Computed values

ScGa2O2 (space group P21/c) / r2SCAN meta-GGA / V/N: 15.1 Å3/atom
Cs4MnFe3O8 (space group C2) / HSE06 hybrid DFT / V/N: 18.3 Å3/atom
SbB2O2F5 (space group P1) / r2SCAN+rVV10 / V/N: 13.2 Å3/atom
Bi2Sc4Se9 (space group C2/m) / r2SCAN+rVV10 / V/N: 26.9 Å3/atom
GeIrO4 (space group P-421m) / r2SCAN meta-GGA / V/N: 10.0 Å3/atom
BiCuInSe4 (space group R-3m) / r2SCAN+rVV10 / V/N: 25.7 Å3/atom
LaW2As5 (space group P-1) / r2SCAN+rVV10 / V/N: 21.0 Å3/atom
Mn2FeF6 (space group P42/mnm) / r2SCAN+U / V/N: 12.9 Å3/atom
B2O3-II / r2SCAN0 / V/N: 7.3 Å3/atom; vs experimental value: B2O3 (P3121): volume 9.05 Å³/atom (diffraction)
BiRuF7 (space group Pnnm) / r2SCAN+rVV10 / V/N: 13.8 Å3/atom
Zr2RuO6 (space group Pca21) / r2SCAN meta-GGA / V/N: 11.2 Å3/atom
ScSnNbO6 (space group Pbca) / r2SCAN meta-GGA / V/N: 12.5 Å3/atom
Al6TcO12 (space group R-3) / HSE06 hybrid DFT / V/N: 8.8 Å3/atom
Ba2ZrTiO6 (space group Fm-3m) / r2SCAN meta-GGA / V/N: 13.7 Å3/atom
NiSnTe3 (space group P63/mmc) / r2SCAN+rVV10 / V/N: 27.8 Å3/atom
Sc2Sn3N4 (space group P3m1) / r2SCAN+rVV10 / V/N: 17.7 Å3/atom